Calculated properties

1. niobium monoxide [Pm-3m], biaxially strained by +3% in the (110) plane: r2SCAN+D3(BJ) calculated energy band gap 0.0 eV; vs experiment: unstrained NbO (Pm-3m): band gap 0 eV (a metal, no gap)